{"compound": "FeGa3", "space_group": "P42/mnm", "system": "r2SCAN-optimized structure", "method": "CAM-B3LYP", "theoretical band gap [eV]": 3.27}
{"compound": "hexagonal Pr2O3", "system": "r2SCAN-optimized structure", "experiment": "band gap 3.9 eV (single crystal, optical absorption edge)", "method": "TASK", "remark": "4f levels left out", "theoretical band gap [eV]": 5.20}
{"compound": "Pb2Nb2O3(SeO3)4", "space_group": "C2/c", "experiment": "Pb2Nb2O3(SeO3)4 (monoclinic): band gap 3.15 eV", "method": "DFT-HSE06", "theoretical band gap [eV]": 4.01}
{"compound": "BeAl2O4", "space_group": "Pnma", "experiment": "band gap 9.0 eV (approximate value)", "method": "r2SCAN0", "theoretical band gap [eV]": 9.93}
{"compound": "Tl3TaS4", "space_group": "I-43m", "system": "using the r2SCAN-rVV10 relaxed structure", "experiment": "band gap 2.7 eV (optical absorption edge)", "method": "evGW0", "theoretical band gap [eV]": 3.76}
{"compound": "K3CdB5O10", "space_group": "P21/c", "method": "vdW-DF-cx", "theoretical band gap [eV]": 3.99}
{"compound": "pyrite-type PtAs2", "experiment": "band gap 0.55 eV", "method": "rVV10", "theoretical band gap [eV]": 0.00}
{"compound": "Rh2O3", "space_group": "R-3c", "system": "r2SCAN-optimized structure", "experiment": "band gap 1.4 eV (I)", "method": "G0W0@HSE06", "theoretical band gap [eV]": 2.56}
{"compound": "cubic CaZrO3", "method": "rVV10", "theoretical band gap [eV]": 3.30}
{"compound": "Ba2B6O9(OH)4", "space_group": "P21", "system": "r2SCAN-optimized structure", "method": "evGW0", "theoretical band gap [eV]": 9.04}
{"compound": "full-Heusler Ru2TiSn", "method": "BEEF-vdW", "theoretical band gap [eV]": 0.00}
{"compound": "CoP2", "space_group": "P21/c", "system": "r2SCAN-optimized structure", "experiment": "band gap 0.34 eV (powder, temperature dependence of resistivity)", "method": "r2SCAN0", "theoretical band gap [eV]": 1.40}
{"compound": "Eu2ZnGe2OS6", "space_group": "P-421m", "system": "r2SCAN-optimized structure", "experiment": "band gap 2.35 eV (powder, diffuse reflectance)", "method": "r2SCANh", "theoretical band gap [eV]": 1.13}
{"compound": "KYbSiS4", "space_group": "P21", "experiment": "KYbSiS4 (monoclinic): band gap 2.34 eV (single crystal)", "method": "HSEsol", "theoretical band gap [eV]": 2.07}
{"compound": "ferberite (FeWO4)", "space_group": "P2/c", "method": "PBE0", "theoretical band gap [eV]": 3.17}
{"compound": "Ag2WO4", "space_group": "Pnn2", "experiment": "optical gap 3.22 eV (at an unstated temperature, on a commercial sample)", "method": "HSE06+D3", "theoretical band gap [eV]": 3.29}
{"compound": "Na2WO4", "space_group": "Fd-3m", "method": "r2SCAN+D4", "theoretical band gap [eV]": 5.72}
{"compound": "skutterudite IrAs3", "method": "HSE06+D3", "theoretical band gap [eV]": 0.79}
{"compound": "B6P", "space_group": "R-3m", "system": "on the r2SCAN structure", "experiment": "band gap 3.3 eV (boron carbide type, 300 K, indirect, E perpendicular to c, optical absorption)", "method": "mTASK", "theoretical band gap [eV]": 2.96}
{"compound": "Dy2O3", "space_group": "Ia-3", "experiment": "band gap 4.9 eV (optical edge)", "method": "RPBE", "remark": "4f levels left out", "theoretical band gap [eV]": 4.01}
{"compound": "InI", "space_group": "Cmcm", "system": "using the r2SCAN-rVV10 relaxed structure", "method": "DFT-HSE06", "theoretical band gap [eV]": 1.40}
{"compound": "Li2ZnSnSe4", "space_group": "Pc", "system": "on the r2SCAN structure", "experiment": "band gap 2.0 eV (powder, diffuse reflectance)", "method": "DD-r2SCANH with spin-orbit coupling", "theoretical band gap [eV]": 2.99}
{"compound": "RbCaF3", "space_group": "Pm-3m", "experiment": "band gap 10.9 eV", "method": "r2SCAN0", "theoretical band gap [eV]": 10.01}
{"compound": "geikielite (MgTiO3)", "space_group": "R-3", "experiment": "band gap 3.7 eV (298 K)", "method": "PBE0", "theoretical band gap [eV]": 6.15}
{"compound": "Cs5P5Se12", "space_group": "P-4", "system": "on the r2SCAN+rVV10 structure", "experiment": "optical gap 2.17 eV (approximate absorption edge)", "method": "PBE0", "theoretical band gap [eV]": 2.86}
{"compound": "Pd(IO3)2", "space_group": "Pbca", "system": "using the r2SCAN-rVV10 relaxed structure", "method": "B3LYP", "theoretical band gap [eV]": 3.14}
{"compound": "Cu2CdSiS4", "space_group": "Pmn21", "system": "on the r2SCAN structure", "experiment": "band gap 2.45 eV (wurtz-stannite, 300 K, indirect)", "method": "an optimally tuned hybrid with spin-orbit coupling", "theoretical band gap [eV]": 2.61}
{"compound": "hübnerite (MnWO4)", "system": "after r2SCAN+U structural relaxation", "method": "G0W0@r2SCAN with spin-orbit coupling", "theoretical band gap [eV]": 3.12}
{"compound": "spinel HgCr2Se4", "experiment": "band gap 0.8 eV (295 K, optical absorption edge)", "method": "r2SCAN+D4", "theoretical band gap [eV]": 0.00}
{"compound": "ε-FeSi", "space_group": "P213", "experiment": "band gap 0.06 eV (cubic, approximate, below 100 K; gap closes at higher temperature)", "method": "PBE0", "theoretical band gap [eV]": 0.98}
{"compound": "rock salt SrTe", "system": "using the r2SCAN-rVV10 relaxed structure", "experiment": "smallest direct gap 3.6 eV (optical spectroscopy)", "method": "DD-RSH-CAM with spin-orbit coupling", "theoretical band gap [eV]": 2.61}
{"compound": "cubic RbBH4", "space_group": "F-43m", "method": "RPBE", "theoretical band gap [eV]": 6.01}